First-principles data

C40 TaGe₂, (0001) surface, 13.6 Å thick by GGA-PBE → average distance from each atom to its closest neighbor 2.627 Å, distance between the top and bottom atomic planes of the slab 11.82 Å, shortest interatomic distance 2.570 Å
SrZrO3 (Pnma), (100) surface, 11.6 Å film by GGA-PBE (remark: doubtful: it includes the strain energy of another functional's geometry) → surface formation energy 1.09 J/m2
Ga₄Al₂AsP₅ (P1, #1) by r²SCAN (remark: doubtful) → me* 0.33 m_e
orthorhombic GeS (Pnma), sheet, 2 layers by PBE0@PBE → electron affinity 2.85 eV [expt.: GeS (Pnma): electron affinity 4.11 eV (photoemission ionisation energy minus band gap)]